Al2TlF7 (Cmcm) by r2SCAN+rVV10 → rigidity modulus 39 GPa, Young's modulus (Y) 96 GPa
Ga2IrHf (Cmcm) by r2SCAN → rigidity modulus 63 GPa, Young's modulus (Y) 168 GPa
Sr2BN2Br (R-3m) by r2SCAN → rigidity modulus 17 GPa, Young's modulus (Y) 46 GPa
FeB2O4 (P-1) by r2SCAN+U → rigidity modulus 88 GPa, Young's modulus (Y) 226 GPa
Al3La (Pm-3m) by r2SCAN → rigidity modulus 52 GPa, Young's modulus (Y) 124 GPa
Ti4Be3Si3 (Amm2) by r2SCAN → rigidity modulus 97 GPa, Young's modulus (Y) 237 GPa
VReO6 (P1) by r2SCAN+rVV10 → rigidity modulus 47.2 GPa, Young's modulus (Y) 108 GPa
jacutingaite-type Pd2HgSe3 by r2SCAN+rVV10 → rigidity modulus 24 GPa, Young's modulus (Y) 65 GPa
BaCo2Ga2 (I4/mmm) by r2SCAN → rigidity modulus 26 GPa, Young's modulus (Y) 66 GPa
Rb2K2Al3F13 (P2/m) by r2SCAN+rVV10 → rigidity modulus 27.9 GPa, Young's modulus (Y) 71.9 GPa
AlMo3Si5 (I4mm), without spin polarization by r2SCAN → rigidity modulus 159 GPa, Young's modulus (Y) 379 GPa
WAcLuO6 (P-31c) by r2SCAN → rigidity modulus 51 GPa, Young's modulus (Y) 134 GPa
Ir7Y2 (R-3m) by r2SCAN → rigidity modulus 88 GPa, Young's modulus (Y) 234 GPa
EuCe2BaO6 (Pmc21) by r2SCAN → rigidity modulus 51 GPa, Young's modulus (Y) 135 GPa
AuHgI3 (P21), without spin polarization by r2SCAN+rVV10 → rigidity modulus 5.5 GPa, Young's modulus (Y) 14.5 GPa
MoWCaO7 (P1) by r2SCAN → rigidity modulus 41 GPa, Young's modulus (Y) 103 GPa
tetragonal MoNd2O6 (I41/acd) by r2SCAN+rVV10 → rigidity modulus 54 GPa, Young's modulus (Y) 140 GPa
Co2LaB2 (I4/mmm) by r2SCAN → rigidity modulus 87 GPa, Young's modulus (Y) 218 GPa
Sc3B2N4 (P-1) by r2SCAN → rigidity modulus 125 GPa, Young's modulus (Y) 304 GPa
SrCdSn (P63mc) by r2SCAN → rigidity modulus 29.7 GPa, Young's modulus (Y) 71.6 GPa
MgCeF6 (P42/m) by r2SCAN+U → rigidity modulus 37.4 GPa, Young's modulus (Y) 95 GPa
NiGdAs (P63/mmc) by r2SCAN → rigidity modulus 54.6 GPa, Young's modulus (Y) 141 GPa
α-Ga2O3 (R-3c) by r2SCAN+rVV10 → rigidity modulus 106 GPa, Young's modulus (Y) 277 GPa; vs expt.: Ga2O3 (R-3c): Young's modulus = 283.4 GPa (film, (0001) face, nanoindentation); Ga2O3 (β, C2/m): shear modulus = 88 GPa (298 K, Voigt average of measured single-crystal stiffnesses)
RhPt3KO8 (R-3m) by r2SCAN → rigidity modulus 29 GPa, Young's modulus (Y) 74 GPa
Cr2HgO4 (Fd-3m) by r2SCAN → rigidity modulus 51 GPa, Young's modulus (Y) 140 GPa
Sn2AuNi2Sb2 (R-3m) by r2SCAN → rigidity modulus 28 GPa, Young's modulus (Y) 77 GPa
YCl3 (P63/m) by r2SCAN → rigidity modulus 17 GPa, Young's modulus (Y) 43 GPa
Ga2Eu (P63/mmc) by r2SCAN → rigidity modulus 40 GPa, Young's modulus (Y) 97 GPa
Cu2NiGd (R-3m) by PBE → rigidity modulus 40.4 GPa, Young's modulus (Y) 107 GPa
BeMnB (P-62m) by PBE → rigidity modulus 202 GPa, Young's modulus (Y) 480 GPa
Sc3O7As (R3m) by r2SCAN → rigidity modulus 32 GPa, Young's modulus (Y) 87 GPa
B20 CrSi, without spin polarization by r2SCAN → rigidity modulus 134 GPa, Young's modulus (Y) 335 GPa; vs expt.: CrSi (P213): Young's modulus = 269.78 GPa